DFT results

- PbSi7C5Ge3 [Pm]: PBEsol mean atomic volume 14 A^3/atom
- TiIn3O6 [#146], +3.6% axial strain in the [11-20] direction: LDA total magnetic moment per atom 0.0 μB/atom
- ordered Cd0.5Zn0.5WO4 [#3], -3% (001) biaxial strain, out-of-plane dimension fixed: PBEsol (remark: doubtful) direction-averaged hole mass mh (harmonic mean) 1.005 mₑ
- ordered Na0.5Li0.5CuSe [#99]: PBEsol lowest zone-center optical phonon frequency (negative if imaginary) 64.85 cm^-1
- Pt3ZnO6 [Cmmm], +1.5% uniaxial strain along [100]: PET-OMat-S (machine-learned potential) E(ε) − E(0) 1.967 meV per atom, uniaxial stress (tension positive) 3.568 GPa
- rock-salt caesium fluoride [#225], at 4 gigapascals: LDA mean atomic volume 23 A^3/atom [experiment: CsF (Fm-3m) at ambient pressure: volume 27.11 Å³/atom (diffraction)]
- BaAl2TiO6 [P4/mmm], on the lattice of BaAl2HfO6: PBEsol electron band mass 0.93 mₑ
- Nb2TiN3 [#10]: PET-OMat-S (machine-learned potential) lowest zone-center optical phonon frequency (negative if imaginary) -174.9 cm^-1
- HfTiVN3 [#156]: PET-OMAD-S (machine-learned potential) ΔEf -1.7 eV/atom
- ordered In0.5Ga0.5P [#156], biaxially strained by -2.25% in the (10-10) plane: r²SCAN electron band mass 0.14 mₑ [experiment: In0.5Ga0.5P (alloy, F-43m): electron mass 0.092 m_e (film, optically detected cyclotron resonance)]
- zinc silicon nitride [#187]: PBE+D3(BJ) mass per unit volume 4.374 g/cm³, mean nearest-neighbour distance 1.812 Å, a-axis lattice constant 3.138 Å, unit cell dimension c 5.408 Å, average of the 3 shortest interatomic distances from the Si site 1.812 Å
- GeSn2N4 [Pm]: PET-OMat-S (machine-learned potential) mean atomic volume 15 A^3/atom
- Pt2Al3 [P-3m1], at 16 GPa: PET-OMat-S (machine-learned potential) mean atomic volume 15 A^3/atom
- ordered CdSe0.5Te0.5 [#115]: MACE-MPA-0 (machine-learned potential) mean atomic volume 33 A^3/atom
- Pb2SnTiO6 [P4mm], +2.4% uniaxial strain along [110]: r²SCAN electron band mass 0.55 mₑ
- ordered K0.5Na0.5HTe [#6], +3.6% axial strain in the [010] direction: PET-MAD-S 1.6 (machine-learned potential) mean atomic volume 28 A^3/atom
- Al2AsSb [Pmn21]: PBE+D3(BJ) electron band mass 0.36 mₑ
- rock-salt lutetium monoselenide [#225]: PBE elastic constant C44 3.18 GPa, Poisson's ratio (Voigt–Reuss–Hill average) 0.378
- Li2CdSiSe4 [#82], biaxially strained by -1.2% in the (001) plane: PET-OMat-S (machine-learned potential) mean atomic volume 25 A^3/atom
- SnZnS2, sheet: PBE electron band mass 0.55 mₑ
- Ge2CO2, sheet: PET-MAD-S 1.6 (machine-learned potential) lowest zone-center optical phonon frequency (negative if imaginary) 173.0 cm^-1
- AgBiF4 [Cmmm]: PBE (remark: doubtful) direction-averaged hole mass mh (harmonic mean) 3.745 mₑ
- tetragonal lead(II) titanate, +0.8% axial strain in the [110] direction: LDA E(ε) − E(0) 0.578 meV per atom, uniaxial stress (tension positive) 1.846 GPa
- SrPbSn2O6 [#123]: r²SCAN ΔEf -2.0 eV/atom